Relaxed structures from a DFT study of Ir on Ga's site in GaP (F-43m)

They can include metastable forms and reference structures, such as a clean host or a free molecule. Learned potentials proposed many of the starting structures, and made any amorphous part.

A periodic cell (Ga63IrP64, charge -2, atomic moments summing to 1.2 μB), relaxed in r2SCAN:
128
Lattice="-10.904 0 10.904 0 10.904 10.904 -10.904 10.904 0" pbc="T T T"
P -4.087 4.087 4.088
P -6.815 6.815 4.09
P -9.535 9.543 4.091
P -12.266 12.265 4.086
Ga -10.902 10.904 5.447
Ga -13.622 13.627 5.448
Ga -5.452 0.001 5.452
Ga -5.452 5.452 5.452
Ga -8.185 8.179 5.453
P -6.817 4.087 6.817
P -9.541 6.807 6.823
P -4.089 6.816 6.816
P -12.267 9.54 6.818
P -6.815 9.539 6.816
P -14.992 12.271 6.817
P -9.54 12.271 6.817
P -12.269 14.999 6.819
Ga -8.196 5.426 8.196
Ga -10.906 8.174 8.18
Ga -5.451 8.18 8.186
Ga -13.63 10.905 8.178
Ga -8.177 10.907 8.177
Ga -16.362 13.627 8.187
Ga -10.902 13.638 8.178
Ga -13.617 16.377 8.191
P -12.265 6.806 9.544
P -6.823 6.808 9.541
P -14.991 9.54 9.541
P -9.541 9.541 9.542
P -4.088 9.543 9.536
P -17.723 12.265 9.544
P -12.266 12.271 9.542
P -6.816 12.271 9.54
P -14.989 14.999 9.54
P -9.544 15.003 9.544
P -12.263 17.751 9.545
P -9.55 4.047 9.551
Ir -10.913 0.16 10.897
Ga -10.904 5.426 10.904
Ga -13.629 8.174 10.902
Ga -8.179 8.175 10.907
Ga -16.363 10.904 10.907
Ga -10.904 10.906 10.904
Ga -5.445 10.905 10.901
Ga -13.63 13.637 10.906
Ga -8.178 13.637 10.902
Ga -16.348 16.365 10.912
Ga -10.904 16.386 10.906
Ga -13.584 19.149 10.942
Ga -19.099 13.584 10.954
P -12.175 20.546 12.188
P -12.258 4.048 12.259
P -14.985 6.807 12.267
P -9.543 6.807 12.265
P -17.719 9.542 12.273
P -12.267 9.54 12.267
P -6.816 9.54 12.268
P -20.419 12.19 12.297
P -14.991 12.271 12.268
P -9.542 12.271 12.266
P -4.085 12.265 12.265
P -17.713 15 12.265
P -12.265 15.003 12.265
P -6.818 14.999 12.269
P -14.984 17.737 12.26
P -9.544 17.75 12.266
Ga -13.612 5.426 13.612
Ga -16.356 8.179 13.623
Ga -10.902 8.175 13.629
Ga -13.632 10.906 13.632
Ga -8.179 10.905 13.63
Ga -21.76 13.585 13.615
Ga -16.356 13.64 13.635
Ga -10.906 13.637 13.63
Ga -5.446 13.627 13.622
Ga -19.079 16.351 13.634
Ga -13.629 16.375 13.629
Ga -8.19 16.375 13.618
Ga -16.35 19.082 13.633
Ga -10.94 19.144 13.592
Ga -13.592 21.782 13.592
Ga -19.059 10.93 13.654
P -12.267 6.808 14.986
P -14.993 9.539 14.993
P -9.541 9.54 14.992
P -17.696 12.279 15.016
P -12.268 12.271 14.992
P -6.817 12.27 14.992
P -20.446 15.001 15
P -14.987 15.005 14.988
P -9.54 14.999 14.99
P -17.72 17.723 14.993
P -12.262 17.735 14.987
P -14.99 20.453 14.989
Ga -10.913 16.366 16.348
Ga -13.622 8.179 16.357
Ga -16.357 10.913 16.355
Ga -10.907 10.905 16.362
Ga -19.078 13.64 16.356
Ga -13.634 13.64 16.357
Ga -8.187 13.627 16.361
Ga -21.8 16.366 16.365
Ga -16.356 16.36 16.356
Ga -19.08 19.082 16.363
Ga -13.633 19.083 16.35
P -12.272 9.543 17.72
P -15.018 12.279 17.695
P -9.543 12.265 17.723
P -17.725 15.005 17.725
P -12.266 15.003 17.711
P -20.452 17.737 17.728
P -14.992 17.724 17.72
P -17.723 20.453 17.724
Ga -13.655 10.931 19.056
Ga -16.356 13.64 19.077
Ga -10.952 13.59 19.094
Ga -19.083 16.374 19.084
Ga -13.634 16.351 19.078
Ga -21.771 19.148 19.127
Ga -16.363 19.082 19.08
Ga -19.121 21.782 19.121
P -12.304 12.21 20.404
P -15.002 15.003 20.447
P -17.727 17.736 20.451
P -20.528 20.547 20.534
Ga -13.617 13.59 21.759
Ga -16.365 16.366 21.799
Ga -19.125 19.145 21.773

A periodic cell (Ga63IrP64, charge -3, atomic moments summing to 0.6 μB), relaxed in r2SCAN:
128
Lattice="-10.904 0 10.904 0 10.904 10.904 -10.904 10.904 0" pbc="T T T"
P -4.086 4.087 4.086
P -6.817 6.818 4.087
P -9.547 9.54 4.062
P -12.253 12.267 4.062
Ga -8.193 8.195 5.438
Ga -10.9 10.902 5.428
Ga -13.615 13.613 5.433
Ga -5.453 5.454 5.451
P -6.818 4.087 6.818
P -9.541 6.816 6.815
P -4.088 6.817 6.816
P -12.267 9.543 6.81
P -6.811 9.541 6.813
P -14.993 12.271 6.817
P -9.539 12.266 6.809
P -12.27 14.989 6.812
Ga -8.193 5.441 8.193
Ga -10.908 8.178 8.176
Ga -5.436 8.195 8.194
Ga -13.633 10.901 8.176
Ga -8.173 10.908 8.174
Ga -16.38 13.611 8.195
Ga -10.899 13.632 8.173
Ga -13.623 16.361 8.186
P -9.547 4.072 9.548
P -12.268 6.814 9.54
P -6.815 6.817 9.541
P -14.999 9.544 9.541
P -9.54 9.543 9.541
P -4.057 9.54 9.547
P -12.268 12.269 9.54
P -6.807 12.265 9.54
P -14.998 14.988 9.538
P -9.537 14.993 9.538
P -12.266 17.722 9.541
P -17.753 12.262 9.555
Ir -10.897 0.085 10.897
Ga -10.904 5.44 10.905
Ga -13.633 8.179 10.899
Ga -8.175 8.179 10.908
Ga -16.383 10.901 10.909
Ga -10.904 10.906 10.904
Ga -5.424 10.902 10.9
Ga -13.636 13.632 10.909
Ga -8.172 13.631 10.899
Ga -16.35 16.362 10.916
Ga -10.904 16.367 10.904
Ga -19.123 13.607 10.97
Ga -13.575 19.111 10.957
P -20.474 12.23 12.25
P -12.153 20.492 12.161
P -12.26 4.072 12.262
P -14.993 6.818 12.266
P -9.538 6.815 12.269
P -17.751 9.54 12.26
P -12.268 9.543 12.268
P -6.809 9.544 12.267
P -15 12.265 12.268
P -9.54 12.269 12.268
P -4.056 12.264 12.255
P -17.71 15.006 12.267
P -12.27 14.993 12.27
P -6.81 14.989 12.27
P -14.996 17.722 12.269
P -9.541 17.723 12.266
Ga -13.616 5.442 13.614
Ga -16.373 8.196 13.613
Ga -10.9 8.179 13.633
Ga -13.635 10.908 13.635
Ga -8.175 10.902 13.632
Ga -19.115 10.96 13.601
Ga -21.743 13.611 13.596
Ga -16.366 13.636 13.638
Ga -10.909 13.632 13.636
Ga -5.43 13.612 13.613
Ga -19.073 16.354 13.638
Ga -13.637 16.366 13.637
Ga -8.187 16.361 13.621
Ga -16.347 19.081 13.636
Ga -10.955 19.109 13.58
Ga -13.553 21.755 13.559
P -12.267 6.816 14.993
P -14.996 9.541 14.995
P -9.54 9.543 14.998
P -17.711 12.267 15
P -12.268 12.265 15
P -6.815 12.27 14.992
P -20.443 15.01 15.003
P -14.991 14.992 14.993
P -9.539 14.99 14.998
P -17.716 17.727 14.996
P -12.27 17.72 14.996
P -14.983 20.459 14.982
Ga -19.074 13.636 16.346
Ga -13.636 19.081 16.346
Ga -13.615 8.194 16.37
Ga -16.356 10.929 16.356
Ga -10.907 10.901 16.38
Ga -13.637 13.635 16.367
Ga -8.194 13.613 16.376
Ga -21.795 16.361 16.361
Ga -16.355 16.356 16.356
Ga -10.919 16.362 16.351
Ga -19.076 19.081 16.365
Ga -16.355 21.802 16.356
P -12.26 9.539 17.746
P -15 12.267 17.712
P -9.554 12.264 17.748
P -17.72 14.992 17.72
P -12.267 15.006 17.711
P -20.441 17.718 17.712
P -14.994 17.727 17.717
P -17.728 20.459 17.729
Ga -13.597 10.961 19.111
Ga -16.345 13.636 19.075
Ga -10.969 13.607 19.12
Ga -19.074 16.365 19.074
Ga -13.638 16.352 19.074
Ga -21.756 19.105 19.127
Ga -16.365 19.08 19.076
Ga -19.157 21.753 19.153
P -15.001 15.007 20.446
P -17.713 17.719 20.442
P -12.242 12.229 20.469
P -20.553 20.479 20.546
Ga -13.59 13.608 21.742
Ga -16.361 16.361 21.794
Ga -19.132 19.107 21.754

A periodic cell (Ga63IrP64, charge -1, atomic moments summing to 0.6 μB), relaxed in r2SCAN:
128
Lattice="-10.904 0 10.904 0 10.904 10.904 -10.904 10.904 0" pbc="T T T"
Ga -8.178 5.451 2.725
Ga -10.907 8.209 2.698
Ga -13.567 10.899 2.667
P -4.085 4.085 4.088
P -6.813 6.811 4.091
P -9.53 9.538 4.095
P -12.253 12.266 4.082
Ga -13.628 8.183 5.446
Ga -10.898 10.901 5.449
Ga -13.623 13.623 5.444
Ga -5.452 0.003 5.452
Ga -5.451 5.45 5.453
Ga -8.181 8.174 5.457
P -6.817 4.084 6.819
P -9.542 6.807 6.824
P -4.088 6.811 6.815
P -12.266 9.542 6.818
P -6.813 9.539 6.817
P -14.994 12.267 6.816
P -9.538 12.268 6.817
P -12.267 14.991 6.812
Ga -8.19 5.433 8.192
Ga -16.363 8.184 8.181
Ga -10.905 8.177 8.18
Ga -5.452 8.176 8.184
Ga -13.631 10.904 8.178
Ga -8.176 10.905 8.178
Ga -16.366 13.622 8.186
Ga -10.902 13.632 8.176
Ga -13.628 16.356 8.18
P -12.266 6.811 9.541
P -6.82 6.808 9.543
P -14.991 9.542 9.543
P -9.54 9.54 9.543
P -4.086 9.541 9.533
P -12.266 12.268 9.542
P -6.813 12.268 9.54
P -14.996 14.991 9.541
P -9.54 14.993 9.542
P -12.269 17.718 9.537
P -9.55 4.062 9.553
P -17.73 12.266 9.555
Ir -10.919 0.16 10.887
Ga -10.903 5.444 10.904
Ga -13.628 8.176 10.902
Ga -8.178 8.177 10.907
Ga -16.361 10.901 10.91
Ga -10.903 10.903 10.904
Ga -5.444 10.902 10.899
Ga -19.102 13.605 10.946
Ga -13.632 13.632 10.905
Ga -8.174 13.631 10.903
Ga -16.348 16.364 10.909
Ga -10.902 16.364 10.905
Ga -13.585 19.125 10.91
P -12.124 20.51 12.152
P -12.253 4.062 12.257
P -14.985 6.808 12.266
P -9.539 6.812 12.267
P -17.718 9.54 12.277
P -12.265 9.54 12.267
P -6.814 9.542 12.266
P -20.418 12.183 12.308
P -14.992 12.268 12.269
P -9.54 12.267 12.267
P -4.074 12.266 12.253
P -17.716 15.002 12.273
P -12.266 14.993 12.267
P -6.809 14.99 12.269
P -14.978 17.74 12.261
P -9.535 17.717 12.273
Ga -13.615 5.432 13.616
Ga -16.353 8.175 13.625
Ga -10.901 8.176 13.629
Ga -5.443 8.184 13.627
Ga -13.63 10.904 13.631
Ga -8.175 10.904 13.63
Ga -21.767 13.608 13.618
Ga -16.352 13.639 13.634
Ga -10.904 13.632 13.632
Ga -5.439 13.622 13.622
Ga -19.075 16.363 13.637
Ga -13.626 16.369 13.626
Ga -19.047 10.92 13.669
P -12.264 6.808 14.986
P -14.992 9.539 14.993
P -9.54 9.542 14.991
P -17.694 12.284 15.018
P -12.268 12.268 14.993
P -6.813 12.268 14.992
P -20.438 15.004 14.999
P -14.988 15.009 14.988
P -9.539 14.991 14.996
P -17.713 17.735 14.996
P -12.263 17.735 14.985
P -14.97 20.458 14.972
Ga -10.909 16.365 16.348
Ga -13.624 8.175 16.353
Ga -8.179 8.184 16.363
Ga -16.357 10.911 16.355
Ga -10.908 10.902 16.359
Ga -19.077 13.64 16.36
Ga -13.634 13.64 16.352
Ga -8.183 13.623 16.364
Ga -21.803 16.363 16.363
Ga -16.355 16.364 16.356
P -12.273 9.54 17.716
P -15.019 12.283 17.691
P -9.552 12.267 17.727
P -17.722 15.009 17.724
P -12.273 15.008 17.71
P -20.448 17.736 17.728
P -14.997 17.734 17.715
P -17.741 20.459 17.741
Ga -13.667 10.92 19.039
Ga -16.358 13.639 19.078
Ga -10.94 13.619 19.087
Ga -19.084 16.369 19.085
Ga -13.637 16.363 19.075
Ga -21.8 19.118 19.116
Ga -19.143 21.803 19.142
P -12.316 12.22 20.384
P -15 15.006 20.439
P -17.729 17.736 20.45
P -20.571 20.505 20.574
Ga -13.615 13.616 21.767
Ga -16.363 16.365 21.803
Ga -19.118 19.118 21.803

A periodic cell (Ga63IrP64, charge +1, atomic moments summing to 0.6 μB), relaxed in r2SCAN:
128
Lattice="-10.904 0 10.904 0 10.904 10.904 -10.904 10.904 0" pbc="T T T"
Ga -5.453 5.455 0.004
Ga -8.179 8.196 0.023
Ga -2.724 0.033 2.724
Ga -5.455 2.733 2.728
Ga -0.013 2.718 2.729
Ga -2.725 5.445 2.725
Ga -8.175 5.454 2.728
Ga -10.882 8.194 2.728
Ga -5.444 8.171 2.731
Ga -8.138 10.889 2.766
P -4.088 4.088 4.089
P -6.813 6.813 4.09
P -9.532 9.542 4.102
P -12.263 12.266 4.099
Ga -8.176 2.733 5.448
Ga -2.73 8.172 5.445
Ga -5.452 0.017 5.452
Ga -2.728 2.733 5.456
Ga -10.9 5.455 5.451
Ga -5.452 5.452 5.452
Ga -0.006 5.456 5.453
Ga -13.626 8.183 5.454
Ga -8.173 8.17 5.46
Ga -10.9 10.903 5.46
Ga -5.452 10.904 5.451
Ga -8.179 13.633 5.46
P -6.815 4.088 6.816
P -9.541 6.81 6.819
P -4.089 6.814 6.814
P -12.266 9.541 6.818
P -6.814 9.54 6.815
P -14.992 12.269 6.816
P -9.541 12.269 6.819
P -12.266 14.997 6.816
Ga -2.767 10.894 8.136
Ga -8.181 0.033 8.178
Ga -5.449 2.733 8.176
Ga -8.179 5.446 8.179
Ga -13.631 5.459 8.177
Ga -2.728 5.455 8.175
Ga -16.354 8.184 8.182
Ga -10.903 8.177 8.18
Ga -5.459 8.172 8.174
Ga -0.025 8.199 8.181
Ga -13.628 10.907 8.18
Ga -8.178 10.903 8.178
Ga -10.905 13.634 8.179
Ga -5.461 13.634 8.177
Ga -8.185 16.363 8.184
P -9.548 4.076 9.546
P -12.266 6.813 9.542
P -6.819 6.811 9.541
P -14.989 9.542 9.542
P -9.541 9.54 9.541
P -4.1 9.546 9.532
P -17.709 12.266 9.544
P -12.266 12.27 9.542
P -6.818 12.269 9.541
P -14.992 14.996 9.541
P -9.543 14.997 9.544
P -12.266 17.724 9.541
Ir -10.908 0.054 10.901
Ga -8.177 2.716 10.89
Ga -10.904 5.451 10.904
Ga -5.451 5.455 10.897
Ga -13.628 8.177 10.905
Ga -8.18 8.178 10.903
Ga -2.721 8.201 10.877
Ga -16.348 10.903 10.908
Ga -10.904 10.905 10.904
Ga -5.46 10.904 10.901
Ga -13.629 13.634 10.903
Ga -8.179 13.634 10.905
Ga -2.732 13.626 10.912
Ga -10.903 16.363 10.905
P -12.199 20.511 12.212
P -12.261 4.075 12.26
P -14.988 6.81 12.266
P -9.542 6.813 12.266
P -17.707 9.543 12.276
P -12.267 9.54 12.267
P -6.818 9.542 12.266
P -20.446 12.176 12.269
P -14.989 12.269 12.267
P -9.542 12.27 12.266
P -4.097 12.267 12.262
P -17.725 14.987 12.272
P -12.264 14.997 12.264
P -6.815 14.996 12.266
P -14.983 17.735 12.264
P -9.54 17.724 12.268
Ga -8.178 5.457 13.629
Ga -10.905 8.178 13.628
Ga -5.454 8.183 13.625
Ga -13.63 10.903 13.63
Ga -8.18 10.907 13.628
Ga -16.348 13.632 13.629
Ga -10.903 13.634 13.629
Ga -13.624 16.363 13.623
P -12.266 6.811 14.988
P -14.993 9.54 14.994
P -9.542 9.542 14.99
P -17.706 12.283 15.006
P -12.267 12.269 14.989
P -6.816 12.269 14.991
P -20.439 14.988 14.988
P -14.99 15.006 14.988
P -9.541 14.997 14.993
P -17.719 17.724 14.992
P -12.267 17.732 14.986
P -14.986 20.446 14.985
Ga -10.907 10.904 16.347
Ga -13.631 13.634 16.346
Ga -8.182 8.183 16.353
Ga -16.356 16.361 16.355
P -12.276 9.546 17.708
P -15.008 12.284 17.704
P -9.545 12.268 17.71
P -17.724 15.006 17.722
P -12.276 14.992 17.72
P -20.447 17.734 17.728
P -14.995 17.725 17.718
P -17.727 20.446 17.726
Ga -10.897 13.627 19.073
P -12.272 12.194 20.437
P -14.991 14.991 20.437
P -17.727 17.733 20.445
P -20.503 20.511 20.511

A periodic cell (Ga26IrP27, charge +2), relaxed in HSE06 with forces of up to 0.12 eV/Å left:
54
Lattice="-8.178 0 8.178 0 8.178 8.178 -8.178 8.178 0" pbc="T T T"
Ga -5.428 5.438 0.05
Ga -2.727 2.734 0.062
Ga -2.746 0.064 2.744
Ga -5.452 2.744 2.729
Ga -0.057 2.737 2.727
Ga -8.135 5.439 2.748
Ga -2.735 5.463 2.737
Ga -5.444 8.157 2.732
P -4.088 4.093 4.089
P -6.818 6.827 4.094
P -9.536 9.539 4.108
Ga -5.433 0.065 5.433
Ga -2.726 2.743 5.448
Ga -0.048 5.441 5.431
Ga -5.444 5.462 5.439
Ga -8.121 2.733 5.454
Ga -10.891 5.455 5.464
Ga -8.175 8.179 5.468
Ga -2.73 8.156 5.45
Ga -5.459 10.895 5.461
P -6.816 4.115 6.815
P -9.54 6.817 6.815
P -4.1 6.827 6.816
P -12.244 9.54 6.818
P -6.816 9.543 6.816
P -9.532 12.258 6.822
Ga -5.45 2.738 8.115
Ga -2.748 5.441 8.124
Ga -8.178 5.475 8.179
Ga -10.886 8.179 8.18
Ga -5.47 8.181 8.176
Ga -8.177 10.893 8.179
Ir -8.173 16.292 8.182
P -9.54 4.114 9.542
P -12.257 6.827 9.54
P -6.814 6.817 9.542
P -15.07 9.476 9.46
P -9.54 9.543 9.54
P -4.11 9.54 9.54
P -12.274 12.254 9.546
P -6.822 12.261 9.536
P -9.512 15.033 9.507
Ga -5.463 5.457 10.893
Ga -8.18 8.18 10.887
Ga -10.894 10.896 10.897
P -6.819 9.539 12.248
P -9.539 6.828 12.261
P -12.264 9.557 12.269
P -14.986 12.255 12.261
P -9.545 12.252 12.277
P -12.266 14.982 12.269
P -12.256 12.252 14.988
P -15.022 15.032 15.026
P -9.458 9.47 15.08

A periodic cell (Ga26IrP27), relaxed in HSE06:
54
Lattice="-8.178 0 8.178 0 8.178 8.178 -8.178 8.178 0" pbc="T T T"
Ga -2.703 0.039 2.704
Ga -2.701 5.392 2.706
Ga -8.17 5.514 2.704
Ga -8.144 10.856 2.733
Ga -5.369 8.136 2.811
P -4.086 4.07 4.091
P -6.794 6.796 4.123
P -9.529 9.537 4.111
Ga -2.803 8.142 5.372
Ga -5.475 0.039 5.473
Ga -5.471 5.392 5.478
Ga -10.906 5.459 5.451
Ga -8.167 8.167 5.467
Ga -10.894 10.912 5.463
P -6.835 4.014 6.833
P -9.531 6.798 6.826
P -4.116 6.801 6.799
P -12.248 9.536 6.827
P -6.818 9.55 6.821
P -9.537 12.29 6.817
Ga -2.735 10.864 8.138
Ir -8.183 0.205 8.174
Ga -8.177 5.415 8.178
Ga -13.657 5.515 8.189
Ga -2.694 5.517 8.167
Ga -10.89 8.167 8.189
Ga -5.464 8.169 8.17
Ga -13.63 10.852 8.211
Ga -8.175 10.926 8.18
P -9.419 15.124 9.435
P -9.521 4.015 9.523
P -6.823 6.8 9.532
P -4.104 9.539 9.529
P -9.536 9.55 9.538
P -12.254 12.288 9.534
P -6.815 12.291 9.544
P -12.234 6.797 9.562
P -14.925 9.364 9.619
Ga -5.45 5.458 10.904
Ga -8.185 8.169 10.891
Ga -10.897 10.92 10.896
Ga -5.459 10.912 10.895
P -9.557 6.8 12.238
P -6.826 9.54 12.249
P -9.541 12.296 12.248
P -12.266 9.58 12.267
P -14.996 12.289 12.282
P -12.267 15.012 12.267
Ga -13.636 10.92 13.638
Ga -8.218 10.867 13.614
Ga -8.186 5.516 13.657
P -9.618 9.404 14.905
P -12.284 12.295 14.996
P -15.102 15.124 15.111

A periodic cell (Ga26IrP27, charge -1, net moment 1 μB), relaxed in HSE06 with forces of up to 0.11 eV/Å left:
54
Lattice="-8.178 0 8.178 0 8.178 8.178 -8.178 8.178 0" pbc="T T T"
Ga -10.829 8.171 2.659
Ga -5.418 8.176 2.757
P -4.08 4.07 4.086
P -6.8 6.794 4.09
P -9.521 9.536 4.079
Ga -8.165 8.166 5.444
Ga -5.455 5.424 5.464
Ga -10.899 10.885 5.453
P -6.816 4.049 6.823
P -9.533 6.805 6.816
P -4.077 6.795 6.806
P -12.275 9.532 6.827
P -6.808 9.539 6.813
P -9.541 12.265 6.806
Ir -8.188 0.176 8.163
Ga -8.173 5.429 8.177
Ga -10.907 8.165 8.184
Ga -5.436 8.167 8.167
Ga -13.645 10.871 8.225
Ga -8.172 10.914 8.176
Ga -10.851 13.667 8.192
P -9.375 15.06 9.407
P -9.528 4.046 9.53
P -12.265 6.795 9.546
P -6.808 6.807 9.535
P -9.536 9.539 9.538
P -4.071 9.534 9.526
P -12.255 12.283 9.534
P -6.8 12.264 9.546
P -14.957 9.436 9.585
Ga -10.885 5.427 10.886
Ga -8.18 8.166 10.906
Ga -16.303 10.877 10.889
Ga -10.903 10.915 10.905
Ga -5.446 10.885 10.9
Ga -13.613 13.636 10.911
Ga -8.184 13.656 10.871
P -9.541 6.795 12.265
P -6.822 9.533 12.274
P -12.262 9.553 12.263
P -14.987 12.282 12.27
P -9.54 12.288 12.256
P -12.259 15.038 12.262
Ga -10.928 8.178 13.592
Ga -13.619 10.914 13.624
Ga -8.218 10.889 13.629
Ga -10.912 13.637 13.619
Ga -16.334 13.661 13.664
Ga -13.691 16.345 13.69
P -9.584 9.477 14.924
P -12.27 12.286 14.993
P -15.134 15.061 15.136
Ga -10.887 10.881 16.303
Ga -13.666 13.663 16.337

A periodic cell (Ga26IrP27, charge -2, net moment 2 μB), relaxed in HSE06:
54
Lattice="-8.178 0 8.178 0 8.178 8.178 -8.178 8.178 0" pbc="T T T"
P -4.088 4.081 4.09
P -6.807 6.799 4.091
P -9.54 9.536 4.088
Ga -8.172 8.17 5.445
Ga -5.47 5.426 5.474
Ga -10.893 10.906 5.464
P -6.823 4.031 6.826
P -9.537 6.802 6.82
P -4.087 6.8 6.811
P -12.269 9.537 6.816
P -6.814 9.544 6.816
P -9.538 12.295 6.818
Ir -8.187 0.179 8.171
Ga -8.178 5.415 8.178
Ga -10.911 8.17 8.184
Ga -5.444 8.171 8.174
Ga -13.644 10.853 8.239
Ga -8.176 10.928 8.18
Ga -10.854 13.691 8.225
P -9.53 4.031 9.533
P -12.266 6.799 9.549
P -6.818 6.803 9.537
P -9.54 9.544 9.542
P -4.083 9.537 9.541
P -12.258 12.28 9.531
P -6.814 12.295 9.542
P -9.438 15.101 9.453
P -14.963 9.448 9.576
Ga -10.882 5.426 10.885
Ga -13.61 8.191 10.925
Ga -8.182 8.171 10.911
Ga -16.297 10.854 10.893
Ga -10.912 10.919 10.913
Ga -5.462 10.904 10.893
Ga -13.622 13.619 10.911
Ga -8.223 13.688 10.861
Ga -10.866 16.322 10.869
P -9.545 6.8 12.268
P -12.267 9.547 12.267
P -6.814 9.536 12.271
P -15 12.281 12.276
P -9.533 12.282 12.257
P -12.267 15 12.268
Ga -10.923 8.191 13.609
Ga -13.62 10.919 13.622
Ga -8.236 10.86 13.636
Ga -10.912 13.617 13.623
Ga -16.309 13.69 13.677
Ga -13.667 16.323 13.667
P -9.581 9.473 14.946
P -12.277 12.282 15.003
P -15.086 15.102 15.092
Ga -10.894 10.86 16.296
Ga -13.676 13.69 16.31

A periodic cell (Ga26IrP27, charge -3, net moment 1 μB), relaxed in HSE06 with forces of up to 0.11 eV/Å left:
54
Lattice="-8.178 0 8.178 0 8.178 8.178 -8.178 8.178 0" pbc="T T T"
P -4.087 4.089 4.087
P -6.81 6.801 4.057
P -9.53 9.538 4.06
Ga -8.168 8.169 5.423
Ga -5.46 5.462 5.466
Ga -10.902 10.881 5.451
P -6.812 4.059 6.814
P -9.541 6.812 6.81
P -4.05 6.804 6.814
P -12.296 9.539 6.821
P -6.804 9.536 6.808
P -9.547 12.27 6.804
Ir -8.167 0.092 8.172
Ga -8.173 5.431 8.174
Ga -10.93 8.171 8.181
Ga -5.419 8.171 8.17
Ga -8.173 10.919 8.175
Ga -10.839 13.665 8.238
Ga -13.667 10.873 8.255
P -9.409 15.052 9.424
P -9.532 4.059 9.536
P -12.297 6.801 9.537
P -6.808 6.812 9.541
P -15.022 9.486 9.52
P -9.541 9.537 9.543
P -4.049 9.536 9.531
P -12.26 12.276 9.532
P -6.803 12.273 9.548
Ga -8.236 13.662 10.847
Ga -10.827 16.291 10.835
Ga -10.889 5.458 10.884
Ga -13.663 8.238 10.869
Ga -8.18 8.171 10.928
Ga -16.275 10.877 10.87
Ga -10.923 10.912 10.925
Ga -5.446 10.881 10.895
Ga -13.609 13.619 10.915
P -9.538 6.799 12.292
P -12.261 9.518 12.265
P -6.815 9.539 12.29
P -14.988 12.277 12.266
P -9.531 12.271 12.263
P -12.262 15.019 12.266
Ga -13.601 10.912 13.605
Ga -10.915 13.613 13.611
Ga -10.861 8.24 13.66
Ga -8.251 10.871 13.663
Ga -16.294 13.658 13.679
Ga -13.697 16.292 13.694
P -9.502 9.483 15.018
P -12.263 12.273 14.997
P -15.109 15.043 15.102
Ga -10.857 10.872 16.272
Ga -13.684 13.661 16.29

A periodic cell (Ga26IrP27, charge +1, net moment 1 μB), relaxed in HSE06:
54
Lattice="-8.178 0 8.178 0 8.178 8.178 -8.178 8.178 0" pbc="T T T"
Ga -2.731 2.722 0.008
Ga -5.446 5.473 0.027
Ga -2.728 0.052 2.727
Ga -5.453 2.741 2.722
Ga -0.013 2.718 2.729
Ga -2.72 5.438 2.722
Ga -8.153 5.472 2.731
Ga -5.414 8.16 2.763
P -4.087 4.086 4.09
P -6.805 6.816 4.104
P -9.534 9.542 4.104
Ga -5.447 0.052 5.446
Ga -2.759 8.165 5.416
Ga -2.722 2.742 5.454
Ga -5.455 5.438 5.456
Ga -10.897 5.46 5.457
Ga -8.173 8.177 5.462
Ga -5.456 10.907 5.458
P -6.823 4.07 6.821
P -9.534 6.812 6.819
P -4.103 6.82 6.806
P -12.249 9.542 6.819
P -6.816 9.546 6.817
P -9.533 12.276 6.819
Ga -2.725 5.478 8.145
Ir -8.178 0.042 8.175
Ga -5.448 2.716 8.16
Ga -8.176 5.45 8.178
Ga -10.892 8.177 8.181
Ga -5.462 8.179 8.175
Ga -8.176 10.91 8.179
P -9.531 4.071 9.532
P -12.249 6.816 9.549
P -6.817 6.812 9.537
P -14.994 9.435 9.541
P -9.537 9.546 9.539
P -4.101 9.544 9.534
P -12.262 12.271 9.542
P -6.816 12.277 9.539
P -9.477 15.058 9.49
Ga -5.456 5.459 10.897
Ga -8.179 8.179 10.893
Ga -10.897 10.907 10.897
P -9.547 6.819 12.252
P -6.819 9.545 12.252
P -12.266 9.566 12.266
P -14.986 12.271 12.27
P -9.547 12.274 12.261
P -12.265 14.994 12.266
Ga -8.203 5.476 13.626
Ga -8.17 10.9 13.62
P -9.541 9.457 14.987
P -12.27 12.274 14.987
P -15.041 15.058 15.054

A periodic cell (Ga26IrP27, charge -4), relaxed in HSE06 with forces of up to 0.17 eV/Å left:
54
Lattice="-8.178 0 8.178 0 8.178 8.178 -8.178 8.178 0" pbc="T T T"
P -4.089 4.099 4.089
P -6.815 6.815 4.058
P -9.547 9.544 4.071
Ga -8.174 8.176 5.428
Ga -5.47 5.469 5.471
Ga -10.892 10.91 5.469
P -6.814 4.045 6.814
P -9.542 6.804 6.813
P -4.055 6.814 6.818
P -12.289 9.541 6.812
P -6.807 9.553 6.806
P -9.539 12.31 6.817
Ir -8.179 0.015 8.181
Ga -8.178 5.413 8.178
Ga -10.927 8.177 8.181
Ga -5.427 8.178 8.173
Ga -8.178 10.938 8.178
Ga -13.676 10.846 8.271
Ga -10.844 13.691 8.266
P -9.541 4.045 9.543
P -12.299 6.815 9.539
P -6.814 6.808 9.541
P -15.069 9.451 9.469
P -4.064 9.541 9.546
P -12.27 12.273 9.527
P -6.815 12.311 9.537
P -9.465 15.088 9.477
P -9.548 9.553 9.55
Ga -13.683 8.271 10.85
Ga -8.261 13.692 10.847
Ga -10.885 5.47 10.884
Ga -8.182 8.177 10.929
Ga -16.265 10.842 10.861
Ga -10.935 10.926 10.938
Ga -5.465 10.91 10.885
Ga -13.624 13.596 10.912
Ga -10.869 16.281 10.874
P -9.539 6.814 12.3
P -12.265 9.516 12.268
P -6.808 9.543 12.286
P -15.008 12.272 12.265
P -9.523 12.269 12.27
P -12.27 14.968 12.265
Ga -13.596 10.926 13.598
Ga -10.915 13.591 13.619
Ga -10.847 8.275 13.686
Ga -8.272 10.84 13.675
Ga -16.27 13.693 13.689
Ga -13.665 16.282 13.662
P -12.263 12.268 15.013
P -9.458 9.448 15.071
P -15.065 15.091 15.066
Ga -10.853 10.841 16.261
Ga -13.689 13.693 16.268
